DFT results

LaH [R-3m, No. 166] by r²SCAN+rVV10 -> maximum local moment m_max 0.12 μB, μ_0M_s 0.17 T, magnitude of the spin polarization at the Fermi level 21 %
MoCo3LiO5 [C2/c, No. 15] by r²SCAN+U -> maximum local moment m_max 2.61 μB, μ_0M_s 0.00 T, energy gain of the FM state over the most stable alternative spin configuration -66 meV per magnetic atom
CrKS [P4/nmm, No. 129] by r2SCAN -> maximum local moment m_max 3.65 μB, μ_0M_s 0.00 T, energy gain of the FM state over the most stable alternative spin configuration -506 meV per magnetic atom
FeLaPO [P4/nmm, No. 129] by r2SCAN -> maximum local moment m_max 2.64 μB, μ_0M_s 0.00 T, energy gain of the FM state over the most stable alternative spin configuration -333 meV per magnetic atom
Mn2KSbSe [I4mm, No. 107] by r2SCAN -> maximum local moment m_max 4.08 μB, μ_0M_s 0.00 T, energy gain of the FM state over the most stable alternative spin configuration -382 meV per magnetic atom
2H-NbSe2 by r²SCAN+D4 (remark: the magnetic order is undecided) -> maximum local moment m_max 0.53 μB, μ_0M_s 0.15 T, magnitude of the spin polarization at the Fermi level 64 %, energy gain of the FM state over the most stable alternative spin configuration 3 meV per magnetic atom
MnKP [P4/nmm, No. 129] by r²SCAN+rVV10 -> maximum local moment m_max 3.88 μB, μ_0M_s 0.00 T, energy gain of the FM state over the most stable alternative spin configuration -472 meV per magnetic atom; vs measured: ordered moment 3.96 μB (powder, for Mn, 12 K, neutron diffraction)
RuAs [Pnma] by r2SCAN -> maximum local moment m_max 0.32 μB, μ_0M_s 0.00 T, magnitude of the spin polarization at the Fermi level 0.0 %, energy gain of the FM state over the most stable alternative spin configuration -13 meV per magnetic atom
GaMgTh [P-62m, No. 189] by r2SCAN (remark: the magnetic order is undecided) -> maximum local moment m_max 0.12 μB, μ_0M_s 0.06 T, magnitude of the spin polarization at the Fermi level 0.0 %, energy gain of the FM state over the most stable alternative spin configuration 2 meV per magnetic atom
Ir2GdCaH4 [Amm2, No. 38] by r2SCAN (remark: the magnetic order is undecided) -> maximum local moment m_max 6.91 μB, μ_0M_s 0.00 T, magnitude of the spin polarization at the Fermi level 0.0 %, energy gain of the FM state over the most stable alternative spin configuration -3.7 meV per magnetic atom
Cr2Ti2CN3 [I4/mmm] by r2SCAN -> maximum local moment m_max 2.19 μB, μ_0M_s 0.00 T, magnitude of the spin polarization at the Fermi level 0.0 %, energy gain of the FM state over the most stable alternative spin configuration -28.1 meV per magnetic atom
Co2Y2Ca [R-3m, No. 166] by r2SCAN -> maximum local moment m_max 1.59 μB, μ_0M_s 0.00 T, magnitude of the spin polarization at the Fermi level 0.0 %, energy gain of the FM state over the most stable alternative spin configuration -31 meV per magnetic atom
InTi6Se [Pm-3, No. 200] by r2SCAN -> maximum local moment m_max 0.48 μB, μ_0M_s 0.36 T, magnitude of the spin polarization at the Fermi level 39 %, energy gain of the FM state over the most stable alternative spin configuration 6.1 meV per magnetic atom
VTa2N3 [P-62m, No. 189] by r2SCAN -> maximum local moment m_max 0.51 μB, μ_0M_s 0.00 T, magnitude of the spin polarization at the Fermi level 0.0 %, energy gain of the FM state over the most stable alternative spin configuration -15.8 meV per magnetic atom
InAuTi6 [Fm-3m, No. 225] by r2SCAN -> maximum local moment m_max 1.08 μB, μ_0M_s 0.65 T, magnitude of the spin polarization at the Fermi level 60 %, energy gain of the FM state over the most stable alternative spin configuration 12.6 meV per magnetic atom
Gd2MgFeO6 [R-3] by r²SCAN+U -> maximum local moment m_max 6.86 μB, μ_0M_s 1.71 T, energy gain of the FM state over the most stable alternative spin configuration 1 meV per magnetic atom
AuFe3N [Pm-3m, No. 221] by r2SCAN -> maximum local moment m_max 2.58 μB, μ_0M_s 1.62 T, magnitude of the spin polarization at the Fermi level 71 %, energy gain of the FM state over the most stable alternative spin configuration 14 meV per magnetic atom
CuNi4La [P-6m2, No. 187] by r2SCAN -> maximum local moment m_max 0.34 μB, μ_0M_s 0.14 T, magnitude of the spin polarization at the Fermi level 55 %, energy gain of the FM state over the most stable alternative spin configuration 14 meV per magnetic atom
PtCo2CaO6 [Cmmm, No. 65] by r2SCAN -> maximum local moment m_max 0.47 μB, μ_0M_s 0.19 T, magnitude of the spin polarization at the Fermi level 91 %, energy gain of the FM state over the most stable alternative spin configuration 19 meV per magnetic atom
RhV3H [Ama2, No. 40] by r²SCAN+rVV10 (remark: the magnetic order is undecided) -> maximum local moment m_max 0.38 μB, μ_0M_s 0.00 T, magnitude of the spin polarization at the Fermi level 0.0 %, energy gain of the FM state over the most stable alternative spin configuration -4 meV per magnetic atom
GdIrH2 [P63/mmc] by r2SCAN (remark: the magnetic order is undecided) -> maximum local moment m_max 6.89 μB, μ_0M_s 1.51 T, magnitude of the spin polarization at the Fermi level 57 %, energy gain of the FM state over the most stable alternative spin configuration 0.0 meV per magnetic atom
Ni3Zn [Pm-3m] by r2SCAN -> maximum local moment m_max 0.54 μB, μ_0M_s 0.39 T, magnitude of the spin polarization at the Fermi level 57 %, energy gain of the FM state over the most stable alternative spin configuration 49 meV per magnetic atom
Co3In2S2 [R-3m] by r2SCAN -> maximum local moment m_max 0.96 μB, μ_0M_s 0.00 T, magnitude of the spin polarization at the Fermi level 0.0 %, energy gain of the FM state over the most stable alternative spin configuration -8 meV per magnetic atom
Y2C electride [R-3m] by r2SCAN -> maximum local moment m_max 0.03 μB, μ_0M_s 0.05 T, magnitude of the spin polarization at the Fermi level 5 %
SnV2Nb [P4_2/mmc, No. 131] by r²SCAN+rVV10 -> maximum local moment m_max 1.36 μB, μ_0M_s 0.00 T, magnitude of the spin polarization at the Fermi level 0.0 %, energy gain of the FM state over the most stable alternative spin configuration -43.7 meV per magnetic atom
CrMnO3 [P-1, No. 2] by r²SCAN+U -> maximum local moment m_max 3.31 μB, μ_0M_s 0.00 T
Li4Sr3Ge2Sb2 [Immm] by r²SCAN+rVV10 -> maximum local moment m_max 0.11 μB, μ_0M_s 0.00 T, energy gain of the FM state over the most stable alternative spin configuration -26 meV per magnetic atom
LaBiMn2O6 [R3] by PBE0 -> maximum local moment m_max 4.08 μB, μ_0M_s 0.77 T
AuPdMn2 [I4/mmm, No. 139] by r2SCAN -> maximum local moment m_max 4.15 μB, μ_0M_s 0.00 T, magnitude of the spin polarization at the Fermi level 0.0 %, energy gain of the FM state over the most stable alternative spin configuration -105.6 meV per magnetic atom
MnMg2AsN [P4/mmm, No. 123] by r2SCAN -> maximum local moment m_max 3.67 μB, μ_0M_s 0.00 T, energy gain of the FM state over the most stable alternative spin configuration -201.1 meV per magnetic atom
Fe4VMgSi2 [P4/mmm, No. 123] by r2SCAN (remark: the magnetic order is undecided) -> maximum local moment m_max 0.13 μB, μ_0M_s 0.05 T, magnitude of the spin polarization at the Fermi level 47 %, energy gain of the FM state over the most stable alternative spin configuration 1 meV per magnetic atom
Mn2MoB4 [Immm, No. 71] by r2SCAN -> maximum local moment m_max 2.21 μB, μ_0M_s 0.83 T, magnitude of the spin polarization at the Fermi level 23 %, energy gain of the FM state over the most stable alternative spin configuration 13 meV per magnetic atom